First-principles data

compound & space group & system & functional & remark & result & observed \\
\hline
WC-type niobium(III) nitride & - & +3% strain applied along the [1$\bar{1}$00] axis & PBE & - & V/N 11.3 Å³/atom & unstrained NbN (P-6m2): volume = 10.44 Å³/atom (diffraction) \\
orthorhombic tantalum(V) oxide (Ta$_2$O$_5$) & Pmm2 & - & HSE06@PBE & - & calculated band gap E$_g$ 3.85 eV & Ta2O5 (phase not stated): band gap = 4.2 eV (300 K) \\
hexagonal CeCuSn & P6$_3$mc & - & PBEsol & - & net magnetization 0.29 μ_B/atom & saturation moment per atom = 0.3333 μB (in a saturating field, 5 K, VSM magnetisation at 80 kOe) \\
trigonal CuNiSe$_2$ & P3m1 & ε$_{biax}$ = -2% in the (0001) plane & PET-OMat-S (machine-learned potential) & - & V/N 18.5 Å³/atom & - \\
trigonal InGa$_3$B$_2$N$_6$ & P3m1 & - & LDA & doubtful: it includes the strain energy of another functional's geometry & E$_f$ -0.43 eV atom⁻¹ & - \\
orthorhombic CdZnS$_2$ & Ima2 & (100)-plane biaxial strain: -4.5%, cell clamped out of plane & PBE & - & directionally averaged hole effective mass (harmonic mean) 0.397 m₀; ΔE vs. the undeformed cell 46.62 meV atom⁻¹; ⟨σ$_∥$⟩ (tension positive) -7.515 GPa & - \\
C16 Al$_2$Cu & - & - & TPSS & - & average DOS within approximately ±0.4 eV of the Fermi level 0.341 states/eV per atom & - \\
Li2Cu2NCl & Immm & +0.5% biaxial strain in the (010) plane & PBE0 & - & calculated band gap E$_g$ 3.43 eV & - \\
Rb2NiTe2 & Immm & - & MACE-MPA-0 (machine-learned potential) & - & lowest Γ-point phonon frequency excluding acoustic modes (imaginary reported as negative) 44.04 1/cm & - \\
SrBaZr2O6 & Amm2 & - & r2SCAN & - & V/N 14.6 Å³/atom & - \\
TiV3O8 & Pmm2 & - & PBE & doubtful: the cells may differ in a second way, such as a distortion that only some of them made, so their differences needn't come from the stated change & average DOS within approximately ±0.4 eV of the Fermi level 0.420 states/eV per atom; spin polarization around the Fermi energy 85.92 %; energy per atom referenced to the Immm atomic arrangement -7.233 meV atom⁻¹ & - \\
Hf₂TeSeS₂ & - & 2D sheet, +1% in-plane biaxial strain & LDA & - & directionally averaged hole effective mass (harmonic mean) 0.206 m₀ & - \\